DFT results

Crystal & Space group & Theory & Volume [Å^3/atom] & observed \\
\hline
hcp Ni & #194 & DFT (r2SCAN) & 10.6 & Ni (Fm-3m): volume 10.94 Å³/atom (diffraction) \\
hexagonal MoI3 (molybdenum iodide) & #193 & r2SCAN+U+rVV10 & 37.5 & - \\
Ni3MnO4 & I4/mmm & r2SCAN+U & 9.6 & - \\
hexagonal NaZnP (sodium zinc phosphide) & #194 & DFT (r2SCAN) & 19.9 & - \\